Calculated properties

Calculations on FeWCl5 [No. 12] with r²SCAN+U yield a calculated direct band gap of 2.93 eV.

With r²SCAN+rVV10, we obtain for Cs2LaReO6 [Fm-3m] a volumetric mass density of 7.00 g cm⁻³ and a cohesive energy of 5.52 eV per atom.

Calculations on Bi2GaO4Br [No. 125] with r²SCAN+rVV10 yield a formation enthalpy of -1.54 eV per atom.

With r2SCAN, we obtain for BaCeW2N6 [Amm2] a cell volume per atom of 14.1 Å3/atom.

With the free ion's multiplets, we obtain for EuZr4S5 [No. 187] an effective magnetic moment of the free f ion at 300 K of 7.9 μ_B.

With PBE, we obtain for Ca2Ni3Os3B4 [No. 44] a cell volume per atom of 12.5 Å3/atom.

Calculations on KAu2 [No. 227] (NSP calculation) with r2SCAN yield a volumetric mass density of 10.68 g cm⁻³, a cohesive energy of 2.89 eV per atom and a DOS at the Fermi level of 0.278 per eV per atom.

Calculations on Ag2TeI4 [No. 136] with HSE06 yield a calculated band gap of 2.00 eV.

Calculations on Nd2O3 [P-3m1] (permittivity: PBEsol) with an optimally tuned hybrid with PBEsol's permittivity (remark: 4f levels left out) yield a calculated band gap of 5.80 eV. Experiment gives Nd2O3 (P-3m1) a band gap of 4.8 eV (optical spectra).

With PBE, we obtain for barium cerate (BaCeO3) [No. 148] a cell volume per atom of 18.9 Å3/atom. As measured, BaCeO3 (Pnma) has a volume of 17.02 Å³/atom (298 K, diffraction).

Calculations on BaNb4O6 [No. 123] with r2SCAN yield a rigidity modulus of 121 GPa and a Young's modulus of 302 GPa.

With r2SCAN, we obtain for Mg17Al12 [No. 217] a cell volume per atom of 19.6 Å3/atom.

Calculations on GdIr2Be2 [No. 139] with r2SCAN yield a cell volume per atom of 15.1 Å3/atom.

Calculations on Ni7O8 [No. 10] with r²SCAN+U (remark: the magnetic order is undecided) yield a magnetic moment of 0.27 μB/atom.

Calculations on LiVOF [P4/mmm] (double counting: following, kelvin: 600) with PBEsol+DMFT at 600 K, paramagnetic yield an energy gap from paramagnetic DMFT of 2.9 eV, a max. long-lived local moment m_z (DMFT, PM phase) of 2.9 μ_B and a largest instantaneous local magnetic moment along one axis from DMFT of 2.98 μ_B.

Calculations on 1T'''-molybdenum disulfide with r²SCAN+D4 yield a static dielectric constant κ of 23.8. In experiments on MoS2 (2H, P63/mmc), the static permittivity is 15.4 (in the basal plane, infrared reflectivity).